Computed values

Crystal; Symmetry; Theory; Result; experiment
Y6GeC2Se3; C2/m; r2SCAN meta-GGA; "shear modulus 61.0 GPa; Young's modulus (Y) 149 GPa; negative ratio of transverse to axial strain 0.22; ρ 5.49 g cm⁻³; bulk modulus −V(∂P/∂V) 88.3 GPa; A^U 0.26"; -
ScVO4; P21/c; r2SCAN meta-GGA; V/N 11 Å³ per atom; ScVO4 (I41/amd): volume = 11.79 Å³/atom (296 K, diffraction)
Nb₄NiBi₂; #140; r2SCAN meta-GGA; "free-carrier plasma energy without interband screening 2.73 eV; minimum unscreened ħω_p over polarizations 2.11 eV; ħω of the lowest plasmon 18.70 eV; solar absorptance at zero transmittance 44 %; T_vis of a 10 nm film 19 %; width of the energy range where the principal components of Re ε differ in sign 0.00 eV"; -
Ca₃MgPt₈; #160; r2SCAN meta-GGA; "calcium 3d density of states at the Fermi energy per eV per calcium atom 0.28; platinum 5d density of states at the Fermi energy per eV per platinum atom 0.55"; -
La₂Te₄SO₁₄; #2; r2SCAN shifted to the HSE06 gap; "direct optical absorption onset E_onset at 1 μm⁻¹ 4.86 eV; calculated absorption edge offset above Eg 0.10 eV; direct optical absorption onset E_onset at 10 μm⁻¹ 5.10 eV; linear absorption coefficient (direct transitions, 589 nm) 0.00 per μm; theoretical maximum power conversion efficiency of a 0.5 μm thick solar cell from direct absorption 0.0 %"; -
CuZnGa4; I4/mcm; r2SCAN meta-GGA; "absorption cross section per particle volume (C_abs/V) for a small sphere immersed in water, 400 to 700 nm 5.1 μm²/μm³; absorption cross section per particle volume (C_abs/V) for a small sphere immersed in water, 700 to 1350 nm 1.8 μm²/μm³"; -
TlEuW₂O₈; #15; r2SCAN meta-GGA; "hull distance 0.0 meV atom⁻¹; E_coh per atom 6.01 eV/atom; ρ 8.61 g cm⁻³; energy of formation including the spin-orbit interaction -2.416 eV/atom"; -
YSc₃Ni₂; #26; r2SCAN meta-GGA; "absorptive part of the interband relative permittivity at 3 eV 14; absorptive part of the interband relative permittivity at 5 eV 5.8"; -
Y6Rh2Ga; Immm; r2SCAN meta-GGA; "ε1 at 633 nm -1.1; imaginary relative permittivity (2nk) at 633 nm 19"; -
C₅H₆N₆; #13; HSE06 hybrid DFT; "calculated smallest direct gap 6.04 eV; calculated band gap with SOC 6.04 eV"; -
Na₂Zn₂(C₂O₄)₃·2H₂O; #14; r2SCAN+rVV10; calculated VBM–CBM gap 3.8 eV; -
Ni3Zn2Ga; P-3m1; r2SCAN meta-GGA; "width of the energy range where the principal components of Re ε differ in sign 0.00 eV; mean interband ε″ (800–2500 nm) 12"; -